Simulation summary

## HfTe5 (Cmcm)
r²SCAN+rVV10 results
lattice constant a: 4.001 Å
unit-cell edge length b: 14.73 Å
cell length c: 13.66 Å
measured: a = 3.964, b = 14.443, c = 13.684 Å (10 K, powder diffraction, on the paper's own axes)

## Fe2PtPdSiGe (#99)
r²SCAN results
lattice constant a: 3.589 Å
cell length c: 6.328 Å
mass density: 10.47 g/cm^3
mean NN distance: 2.412 Å
mean nearest-neighbour (NN) distance of germanium for a coordination number of 9: 2.534 Å

## NiAg7 intermetallic (#69)
GGA-PBEsol results
lattice constant a: 5.652 Å
unit-cell edge length b: 5.656 Å
cell length c: 15.87 Å
mass density: 10.66 g/cm^3
mean NN distance: 2.776 Å
mean nearest-neighbour (NN) distance of nickel for a coordination number of 12: 2.782 Å

## zircon-type ScVO4 (I41/amd), Pb substituting for Sc, 25% Pb
r²SCAN results
lattice constant a: 6.880 Å
cell length c: 6.205 Å
average bond length at the dopant site (8 nearest neighbors): 2.363 Å
lattice volume change on a per-atom basis: 4.450 %